We ran r2SCAN+rVV10 on Mg5S3Se2 in Cm (+2.4% biaxial strain in the (001) plane, other dimensions held) and found that its calculated E<sub>g</sub> (direct) is 3.286 eV.
When CsClF<sub>6</sub> in R-3, no. 148 is calculated with HSE12, the calculated E<sub>g</sub> (direct) is 4.966 eV.
We ran HSE06 on Cd<sub>4</sub>S<sub>2</sub>SeTe in R3m, no. 160 (uniaxial ε_[1-100] = +1.5%, ε<sub>⊥</sub> = 0) and found that its calculated E<sub>g</sub> (direct) is 0.739 eV.
We ran B3LYP on In<sub>3</sub>PAs<sub>2</sub> in Cmc2<sub>1</sub>, no. 36 and found that its calculated E<sub>g</sub> (direct) is 1.025 eV. In experiments on In3PAs2 (alloy, F-43m), the band gap is 0.7 eV (0 K, transmission edge and photoluminescence).
When CdGa<sub>4</sub>P<sub>4</sub>Se in R3m, no. 160 is calculated with M06-2X, the calculated E<sub>g</sub> (direct) is 4.837 eV.
We ran PBEsol on Zn<sub>6</sub>S<sub>5</sub>Te in Cm, no. 8 (+2% uniaxial deformation along [010]) and found that its calculated E<sub>g</sub> (direct) is 0.928 eV.
We ran HSE06 on Ba<sub>2</sub>LaSbO<sub>6</sub> in Fm-3m, no. 225 (lattice fixed to that of Ba<sub>2</sub>YSbO<sub>6</sub>) and found that its calculated E<sub>g</sub> (direct) is 6.109 eV.
When MgCu<sub>2</sub>SiTe<sub>4</sub> in I-42m, no. 121 is calculated with HSE06, the calculated E<sub>g</sub> (direct) is 1.612 eV.
We ran HSE06 on PbSn<sub>4</sub>O<sub>9</sub> in C2, no. 5 and found that its calculated E<sub>g</sub> (direct) is 4.048 eV.
When Ba3SrZn2As2Sb2 in Pm is calculated with r2SCAN, the calculated E<sub>g</sub> (direct) is 0.707 eV.
When Sb<sub>2</sub>Se<sub>5</sub> in Fdd2, no. 43 is calculated with HSE06, the calculated E<sub>g</sub> (direct) is 2.090 eV.
When RbCu<sub>3</sub>SSe in P3m1, no. 156 is calculated with HSE03, the calculated E<sub>g</sub> (direct) is 2.702 eV and the hole conductivity effective mass (directional harmonic mean) is 0.741 m0.
We ran GW (G0W0 from HSE06) on CsRb<sub>2</sub>InI<sub>6</sub> in R3, no. 146 and found that its calculated E<sub>g</sub> (direct) is 4.257 eV.
When ZrOSe in P4/nmm (on the lattice of ZrOS) is calculated with HISS+SOC, the calculated E<sub>g</sub> (direct) is 1.107 eV.
We ran DD-RSH-CAM on AgSnGaF<sub>6</sub> in P312, no. 149 (lattice fixed to that of NaSnGaF<sub>6</sub>) and found that its calculated E<sub>g</sub> (direct) is 6.626 eV.
When Mg3HgZn2Te6 in P3m1 is calculated with HSE06, the calculated E<sub>g</sub> (direct) is 1.517 eV.
When HfZrO<sub>4</sub> in P-4m2, no. 115 (sheared by +1.5% between the [001] and [110] axes) is calculated with SCAN0, the calculated E<sub>g</sub> (direct) is 7.177 eV.
When orthorhombic AgCNS in Pnnm, no. 58 (under biaxial strain of -1% in the (001) plane) is calculated with HSE06, the calculated E<sub>g</sub> (direct) is 3.516 eV.
When YSc<sub>3</sub>O<sub>8</sub> in Cm, no. 8 (under biaxial strain of -1.6% in the (010) plane) is calculated with OFR2, the calculated E<sub>g</sub> (direct) is 3.794 eV.
When InGa<sub>3</sub>Te<sub>2</sub>Se<sub>2</sub> in R3m, no. 160 ((0001)-plane biaxial strain: +1%, cell clamped out of plane) is calculated with DD-r2SCANH+SOC, the calculated E<sub>g</sub> (direct) is 0.917 eV.
When CuCNSe in R3m, no. 160 (lattice fixed to that of CuCNS) is calculated with vdW-DF-cx, the calculated E<sub>g</sub> (direct) is 2.789 eV.
We ran GW (G0W0 from r2SCAN) on GaAlSeS in P3m1 and found that its calculated E<sub>g</sub> (direct) is 3.200 eV.
When HfSi2GeO8 in Cmm2 is calculated with HSE06, the calculated E<sub>g</sub> (direct) is 4.664 eV.
We ran PBEsol on ScInN2 in Pmmn and found that its calculated E<sub>g</sub> (direct) is 1.933 eV.
When AlBNP in P3m1, no. 156 (-2% uniaxial deformation along [1-100]) is calculated with mTASK, the calculated E<sub>g</sub> (direct) is 2.212 eV.
We ran PBEsol on CaBeSbH in P3m1, no. 156 and found that its calculated E<sub>g</sub> (direct) is 1.758 eV.
We ran WC on Li<sub>2</sub>O in P4<sub>2</sub>/mnm, no. 136 ((001)-plane biaxial strain: +3%, cell clamped out of plane) and found that its calculated E<sub>g</sub> (direct) is 3.056 eV.
We ran GW (G0W0 from r2SCAN) on InScAl<sub>6</sub>N<sub>8</sub> in P3m1, no. 156 and found that its calculated E<sub>g</sub> (direct) is 2.852 eV.
We ran HSE06+D3(BJ) on CH<sub>2</sub>N<sub>4</sub> in P1, no. 1 and found that its calculated E<sub>g</sub> (direct) is 7.174 eV.
We ran DD-r2SCANH on pyrite-type GeN2 in Pa-3 (at 5 GPa) and found that its calculated E<sub>g</sub> (direct) is 4.874 eV.
When K2PbCl6 in P-3m1 is calculated with HISS+SOC, the calculated E<sub>g</sub> (direct) is 3.264 eV, the C<sub>11</sub> is 24.72 GPa, the C<sub>12</sub> is 8.72 GPa, the C<sub>13</sub> is 0.16 GPa, the C<sub>33</sub> is 5.22 GPa and the C<sub>44</sub> is -2.94 GPa.
We ran HSE06 on Na<sub>2</sub>SrS<sub>2</sub> in P-3m1, no. 164 and found that its calculated E<sub>g</sub> (direct) is 3.981 eV.